DFT results

At the LAK level, RbLi2BP2 (I4/mmm) shows a formation energy from the elements of -0.6 eV per atom.

At the HSE06 level, TlS (C2) shows a computed direct gap E<sub>g</sub>^dir of 1.74 eV. In experiments on it, the band gap is 0.9 eV (thermal gap from electrical transport).

According to r²SCAN+rVV10, Na<sub>2</sub>Al<sub>2</sub>As<sub>2</sub>O<sub>7</sub> (P-3m1, #164) has an atomic volume of 15 Å^3/atom.

At the PBE level, Cs4As2O7 (Cm) shows a total magnetic moment per atom of 0.0 μB/atom.

At the HSE06 level, CsYZn<sub>3</sub>Se<sub>5</sub> (R3m, #160) shows a computed electronic band gap of 2.5 eV.

At the r2SCAN level, BaCdAu<sub>2</sub>(CN)<sub>6</sub> (P1, #1) shows a computed direct gap E<sub>g</sub>^dir of 1.99 eV.

According to r2SCAN, CdB<sub>6</sub>O<sub>10</sub> (C2, #5) has a computed electronic band gap of 4.6 eV.

According to r2SCAN, CsCo<sub>2</sub>(PO<sub>4</sub>)<sub>2</sub> (I222, #23) has a formation energy from the elements of -2.0 eV per atom.

At the r2SCAN level, SrCaAl<sub>4</sub> (F-43m, #216) shows a ρ of 2.92 g cm⁻³, a ΔE vs. competing phases of 18 meV/atom, a cohesive energy per atom of 3.35 eV per atom and a Fermi-level density of states of 0.44 per eV per atom.

According to PBE, potassium thiogallate (C2, #5) (NM calculation) has a formation energy from the elements of -1.0 eV per atom.

At the PBE level, K4RhO4 (I4/m) (compare: mixture) shows a bandgap (GGA-PBE) of 0.72 eV.

According to r2SCAN, NiAs-type NiPb has a total magnetic moment per atom of 0.0 μB/atom.

According to r2SCAN, Zr4PbBi (I4mm) has a ρ of 9.12 g cm⁻³, a ΔE vs. competing phases of 11 meV/atom, a cohesive energy per atom of 5.01 eV per atom and a Fermi-level density of states of 0.86 per eV per atom.

At the r2SCAN level, Cs<sub>2</sub>LiOsO<sub>6</sub> (Fmm2, #42) shows a maximum on-site magnetic moment of 0.81 μB, a volume magnetization μ<sub>0M</sub> of 0.00 T and a magnetic energy difference ΔE = E<sub>other</sub> − E<sub>FM</sub> (lowest-energy other order) of -2 meV per magnetic atom.

At the r2SCAN level, Ni<sub>2</sub>ZrSnS<sub>6</sub> (R3, #146) shows a computed electronic band gap of 0.7 eV.

At the r2SCAN level, LiBi2SbO6 (R3) shows a r2SCAN high-frequency relative permittivity of 5.13.

At the r2SCAN level, TlCa<sub>2</sub>SbTe<sub>4</sub> (R3m, #160) shows a ρ of 5.60 g cm⁻³ and a cohesive energy per atom of 3.29 eV per atom.

At the r²SCAN+U level, calcium ferrite (Cmc2<sub>1</sub>, #36) shows a maximum on-site magnetic moment of 3.67 μB, a volume magnetization μ<sub>0M</sub> of 0.00 T and a magnetic energy difference ΔE = E<sub>other</sub> − E<sub>FM</sub> (lowest-energy other order) of -296 meV per magnetic atom. In the lab, CaFe2O4 (Pnma) shows an ordered moment of 4 μB (for Fe, 4.2 K).

At the a learned potential, on a structure that the potential relaxed and DFT didn't level, CaFe<sub>7</sub>O<sub>12</sub> (Im-3, #204) shows a V<sub>MLIP</sub> (MLIP-relaxed geometry, not DFT-relaxed) of 10.07 Å^3/atom, a MLIP formation energy (MLIP-relaxed structure, no DFT relaxation) of -1.768 eV per atom and a machine-learned force field energy above the hull of competing phases (MLFF-optimised geometry, not optimised by DFT) of 114 meV/atom.

According to HSEsol, sodium yttrium sulfide (R-3m, #166) has a total magnetic moment per atom of 0.0 μB/atom.

According to PBE, ScNbGa (I4/mmm, #139) has a total magnetic moment per atom of 0.0 μB/atom.

At the r²SCAN+rVV10 level, ThIrCl (P4/nmm) shows a computed electronic band gap of 0.0 eV.

According to r2SCAN, Ca<sub>4</sub>MnS<sub>5</sub> (R-3m, #166) has a ρ of 2.85 g cm⁻³, a ΔE vs. competing phases of 34 meV/atom and a cohesive energy per atom of 4.79 eV per atom.

According to r2SCAN, WNiSi (P-62m, #189) has a total magnetic moment per atom of 0.0 μB/atom.

According to r2SCAN, MgZrI<sub>4</sub> (P3m1, #156) has a formation energy from the elements of -1.1 eV per atom.

According to r2SCAN, Ti<sub>3</sub>Te (I-4, #82) has a formation energy from the elements of -0.4 eV per atom.

According to r²SCAN+U+rVV10, NiClF (P3m1, #156) has a ρ of 4.09 g cm⁻³ and a ΔE vs. competing phases of 139 meV/atom.

According to r2SCAN, CaAuBi (F-43m) has a ρ of 8.99 g cm⁻³, a ΔE vs. competing phases of -118 meV/atom, a cohesive energy per atom of 3.41 eV per atom and a Fermi-level density of states of 0.09 per eV per atom.

According to r2SCAN, LiYSb2 (P4/nmm) (no spin) has a modulus of elasticity in shear of 35 GPa and a modulus of elasticity of 86 GPa.

At the r2SCAN level, LiSb(BO<sub>3</sub>)<sub>2</sub> (P6<sub>3</sub>/m, #176) shows a total magnetic moment per atom of 0.0 μB/atom.

According to r2SCAN, NaAgF<sub>3</sub> (Cc, #9) has a total magnetic moment per atom of 0.0 μB/atom.

At the HSE06 level, Na2MgTe2 (Ibam) shows a computed direct gap E<sub>g</sub>^dir of 2.96 eV.